DFT results

[PBEsol+U] Sc4CoSb (C2/c), (110) surface, 12.8 Å film (remark: doubtful: it includes the strain energy of another functional's geometry): surface energy = 0.97 J/m2
[HSE06] BaPbHgO2Br2 (No. 8), neutral V_Pb center, 28-atom cell, from the pure elements: defect formation energy = 4.84 eV
[r²SCAN0] stannite Cu2ZnSiTe4 (No. 121), Hg_Zn center, 1 in 4: calculated widest gap near the Fermi level = 1.804 eV, calculated gap between filled and empty levels = 1.804 eV; vs measured: undoped Cu2ZnSiTe4 (tetragonal, I-42m): band gap = 1.47 eV
[HSE06] Co4Pd (No. 166), (10-11) face, 6.6 Å film (remark: doubtful: it includes the strain energy of another functional's geometry): surface energy = 1.53 J/m2
[PBEsol] V2RhC (No. 160): lowest optical phonon at the zone centre (negative if imaginary) = 101.2 cm⁻¹
[HSE06] Ta2CrC3 (No. 164), Hf_Cr center, 1 in 8: substitution energy = -2.30 eV
[r²SCAN] Ag4Cu (No. 123), (110) face, 8.1 Å film: surface energy = 1.07 J/m2
[r²SCAN+SOC] Ti2Nb3N5 (C2/m): density of states within about 0.2 eV of the Fermi level = 0.419 states/eV per atom
[MS0] Zr4C2SbAs (No. 187), neutral V_Zr center (site 2 of 2), 32-atom cell, from the pure elements (remark: doubtful: it includes the strain energy of another functional's geometry): defect formation energy = 4.21 eV
[r²SCAN] Sc4ZrAg (No. 123): volume = 23.1 Å³/atom
[PBEsol] SrGa2Te4 (Cccm): calculated widest gap near the Fermi level = 0.235 eV, calculated gap between filled and empty levels = 0.235 eV; vs measured: SrGa2Te4 (I4/mcm): band gap = 0.93 eV (powder, 295 K, diffuse reflectance)
[PET-MAD-S 1.6 (machine-learned potential)] Hf3Zn2 (P4/mmm), (101) surface, 12.7 Å film: surface energy = 2.01 J/m2
[DD-RSH-CAM] WMoS3Se (No. 44), neutral V_W center, 24-atom cell: calculated widest gap near the Fermi level = 0.314 eV, calculated gap between filled and empty levels = 0.314 eV
[HISS] Ti2InAl (No. 123): elastic constant C33 = 197.1 GPa, elastic constant C44 = 102.1 GPa, Poisson's ratio (Hill average) = 0.223, longitudinal speed of sound in a polycrystal = 6.308 km/s, transverse speed of sound in a polycrystal = 3.765 km/s, elastic Debye temperature = 479.8 K
[PBEsol] Y3Pt2Ni, (110)-cut slab, about 12 Å thick ({110} on the underlying cubic axes), with Au for the outermost Pt (remark: doubtful): density of states within about 0.2 eV of the Fermi level = 0.590 states/eV per atom
[r²SCAN] Ni5Si2 (No. 10), Ag_Ni center (11-fold site), 1 in 20: lattice constant a = 5.695 Å, lattice constant b = 4.907 Å, lattice constant c = 6.284 Å, mean distance from the doped site to its 11 nearest neighbours = 2.608 Å, change in volume per atom = 2.419 %